First-principles data

PBE+D3(BJ) gives a scandium substitutional on tungsten ($\mathrm{Sc_{W}}$) in WSe$_{2}$ in P6$_{3}$/mmc (under -4.5% of biaxial strain in the (0001) plane, 1 in 8) an a-axis length of 3.133 Å, a c lattice constant of 13.12 Å, a mean dopant–neighbour distance over the 6 closest atoms of 2.582 Å and a relative change in mean atomic volume of 0.698 %.
DFT-PBEsol predicts that B substituting for N (next to 3 Mo and 3 W) in TaWMo2N4 in P3m1 (6.25% B) has an a-axis length of 2.860 Å, a c lattice constant of 11.46 Å, a mean dopant–neighbour distance over the 6 closest atoms of 2.186 Å and a relative change in mean atomic volume of 0.654 %.
DFT-PBEsol predicts that ordered InP$_{0.5}$As$_{0.5}$ in I$\bar{4}$2d has an a-axis length of 5.973 Å, a c lattice constant of 11.94 Å, a ρ of 5.234 g/cm^3, a mean nearest-neighbor separation of 2.567 Å and a closest atom–atom distance of 2.548 Å.
PBE+D3(BJ) predicts that a cadmium substitutional on indium ($\mathrm{Cd_{In}}$) (next to 1 In and 3 S) in In$_{3}$GaSe$_{2}$S$_{2}$ in P3m1 (1 in 12) has an a-axis length of 3.908 Å, a c lattice constant of 15.87 Å, a mean dopant–neighbour distance over the 4 closest atoms of 2.598 Å and a relative change in mean atomic volume of -1.063 %.
PBE+D3(BJ) gives Zn substituting for Sb (3-fold site) in Sb2SSeTe in R3m, No. 160 (1 out of 14) an a-axis length of 4.032 Å, a c lattice constant of 28.47 Å, a mean dopant–neighbour distance over the 3 closest atoms of 2.313 Å and a relative change in mean atomic volume of -0.959 %.
DFT-PBE predicts that HfTaCr$_{4}$N$_{6}$ in P3m1 (remark: not the ground state) has an a-axis length of 2.941 Å and a c lattice constant of 15.61 Å.
PBE+D3(BJ) predicts that a zinc substitutional on gallium ($\mathrm{Zn_{Ga}}$) in ordered In$_{0.5}$Ga$_{0.5}$Se in R3m (1 in 7) has an a-axis length of 3.910 Å, a c lattice constant of 23.89 Å, a mean dopant–neighbour distance over the 4 closest atoms of 2.523 Å and a relative change in mean atomic volume of -1.114 %.
DFT-PBEsol predicts that IrCo2NiAl4 in P4/mmm has an a-axis length of 2.903 Å and a c lattice constant of 11.36 Å.
DFT-PBE predicts that ordered Sn$_{0.25}$Ge$_{0.375}$Si$_{0.375}$ in P1 has an a-axis length of 4.155 Å, a b-axis lattice constant of 7.178 Å and a c lattice constant of 7.203 Å.
DFT-PBEsol predicts that a bromine substitutional on sulfur ($\mathrm{Br_{S}}$) in zinc-blende ZnS (3.7% Br) has an a-axis length of 5.390 Å, a mean dopant–neighbour distance over the 4 closest atoms of 2.611 Å and a relative change in mean atomic volume of 1.975 %.
DFT-PBEsol predicts that Zn6SSe5 in P3m1 has an a-axis length of 3.945 Å and a c lattice constant of 19.44 Å.
DFT-r2SCAN gives a carbon substitutional on nitrogen ($\mathrm{C_{N}}$) in CaN$_{2}$ in I4/mmm (1 in 16) an a-axis length of 3.595 Å, a c lattice constant of 5.992 Å, a d$_{avg}$ (doped site to nearest atom) of 1.205 Å and a relative change in mean atomic volume of 1.386 %.
DFT-PBEsol predicts that a scandium substitutional on niobium ($\mathrm{Sc_{Nb}}$) in TaNbC in P3m1 (1 in 9) has an a-axis length of 3.107 Å, a c lattice constant of 4.946 Å, a mean dopant–neighbour distance over the 3 closest atoms of 2.253 Å and a relative change in mean atomic volume of 0.583 %.
DFT-r2SCAN gives SnGeCSi$_{5}$ in P1 an a-axis length of 3.753 Å, a b-axis lattice constant of 6.564 Å and a c lattice constant of 6.568 Å.
DFT-PBE gives rock-salt NaBr an a-axis length of 6.031 Å. In the lab, it shows a = 5.962 Å.
DFT-PBEsol gives K$_{2}$Se$_{3}$ in Cc an a-axis length of 7.471 Å, a b-axis lattice constant of 10.49 Å and a c lattice constant of 7.451 Å.
DFT-PBE predicts that NbSi3C4 in P3m1 has an a-axis length of 3.149 Å and a c lattice constant of 10.67 Å.
DFT-PBEsol predicts that Sn$_{2}$InSbSe$_{5}$ in Cm has an a-axis length of 12.83 Å, a b-axis lattice constant of 5.826 Å, a c lattice constant of 9.090 Å, a ρ of 5.960 g/cm^3, a mean nearest-neighbor separation of 2.751 Å and an average distance between Sb and its 6 nearest neighbours of 2.895 Å.
DFT-r2SCAN gives gamma-Ca$_{3}$P$_{2}$O$_{8}$ an a-axis length of 5.245 Å, a c lattice constant of 18.67 Å, a ρ of 3.474 g/cm^3, a mean nearest-neighbor separation of 1.714 Å and an average distance between P and its 4 nearest neighbours of 1.538 Å. In the lab, it shows a = 5.249, c = 18.674 Å and a density of 3.47 g/cm³ (tuite).
rev-vdW-DF2 predicts that BiCrS2Br2 in Pmm2 has an a-axis length of 3.752 Å, a b-axis lattice constant of 5.173 Å, a c lattice constant of 8.257 Å, a ρ of 5.024 g/cm^3, a mean nearest-neighbor separation of 2.595 Å and an average spacing between neighboring layers of 8.258 Å.
DFT-PBE predicts that Ga substituting for Sn in SnSi2Ge3 in P3m1 (1 in 4) has an a-axis length of 4.055 Å, a c lattice constant of 10.11 Å, a mean dopant–neighbour distance over the 4 closest atoms of 2.467 Å and a relative change in mean atomic volume of -2.276 %.
rev-vdW-DF2 gives a molybdenum substitutional on tungsten ($\mathrm{Mo_{W}}$) in NbWS$_{2}$Se$_{2}$ in P3m1 (1 in 4) an a-axis length of 3.310 Å, a c lattice constant of 12.56 Å, a mean dopant–neighbour distance over the 6 closest atoms of 2.496 Å and a relative change in mean atomic volume of -0.028 %.
DFT-r2SCAN gives a silicon substitutional on indium ($\mathrm{Si_{In}}$) (next to 1 As and 3 P) in In$_{2}$Ga$_{4}$P$_{3}$As$_{3}$ in P1 (1 in 6) an a-axis length of 6.932 Å, a b-axis lattice constant of 6.956 Å, a c lattice constant of 7.006 Å, a mean dopant–neighbour distance over the 4 closest atoms of 2.369 Å and a relative change in mean atomic volume of -0.945 %.
DFT-PBEsol gives a silicon substitutional on boron ($\mathrm{Si_{B}}$) in AlBP$_{2}$ in R3m (1 in 7) an a-axis length of 3.537 Å, a c lattice constant of 18.02 Å, a mean dopant–neighbour distance over the 4 closest atoms of 2.311 Å and a relative change in mean atomic volume of 2.520 %.